Within LDA, CaMo2As2 (I4/mmm, tetragonal) is found to have a N(E) within ~0.2 eV of E_F of 0.696 states/eV per atom. Ag (Fm-3m, cubic) was studied in PW91, where its N(E) within ~0.2 eV of E_F equals 0.262 states/eV per atom, its mean Fermi speed equals 14.25 10⁵ m/s, its intraband plasma frequency ω_p (isotropic average) equals 9.240 eV and its ρ × λ (directional average) equals 8.352 10⁻¹⁶ Ω m². In experiments on Ag (Fm-3m), the plasma energy is 9.2 eV (optical constants). Within LDA, MoB2 (P6/mmm, hexagonal) (lattice parameters set to VB2 values) is found to have a N(E) within ~0.2 eV of E_F of 0.395 states/eV per atom and a mean Fermi speed of 7.587 10⁵ m/s. Within PBE, hcp Cd is found to have a N(E) within ~0.2 eV of E_F of 0.298 states/eV per atom, a mean Fermi speed of 12.16 10⁵ m/s, an intraband plasma frequency ω_p (isotropic average) of 8.076 eV, a bare in-plane plasma frequency ω_p,ab of 7.934 eV, an unscreened plasma frequency along c of 8.354 eV and a ρ × λ (directional average) of 10.51 10⁻¹⁶ Ω m². Within LDA, α-Ca (at 1.5 gigapascals) (remark: doubtful: the average over energy may be far from the value at the Fermi level itself, and can even change the other way) is found to have a N(E) within ~0.2 eV of E_F of 1.139 states/eV per atom. Within PBE, AlCu3 (Pmmm, orthorhombic) is found to have a N(E) within ~0.2 eV of E_F of 0.283 states/eV per atom and a mean Fermi speed of 10.14 10⁵ m/s. Within WC, C15 CaAl2 (Fd-3m, cubic) is found to have a N(E) within ~0.2 eV of E_F of 0.469 states/eV per atom. ZrWC (P3m1, trigonal) was studied in WC, where its N(E) within ~0.2 eV of E_F equals 0.563 states/eV per atom and its mean Fermi speed equals 2.134 10⁵ m/s. Within MS2, fcc Tc is found to have a N(E) within ~0.2 eV of E_F of 1.024 states/eV per atom and a mean Fermi speed of 7.111 10⁵ m/s. rock-salt HfN (Fm-3m) (at 5 GPa) was studied in r2SCAN, where its N(E) within ~0.2 eV of E_F equals 0.292 states/eV per atom, its mean Fermi speed equals 11.34 10⁵ m/s, its intraband plasma frequency ω_p (isotropic average) equals 9.472 eV and its ρ × λ (directional average) equals 6.506 10⁻¹⁶ Ω m². As measured, HfN (Fm-3m) has a plasma energy of 7.3 eV (film, 295 K, Drude-Lorentz fit to published optical spectra). Within LDA, B2 YZn (Pm-3m, cubic) (uniaxial [001] strain of -1.5%) is found to have a N(E) within ~0.2 eV of E_F of 1.169 states/eV per atom, a mean Fermi speed of 2.739 10⁵ m/s, an energy difference ΔE with respect to the unstrained lattice of 0.918 meV atom⁻¹ and a σ (uniaxial, tension positive) of -0.865 GPa. AlB2-type TaB2 (+3.6% [1-100]/[0001] shear strain) was studied in PBEsol+SOC, where its N(E) within ~0.2 eV of E_F equals 0.317 states/eV per atom and its mean Fermi speed equals 8.692 10⁵ m/s.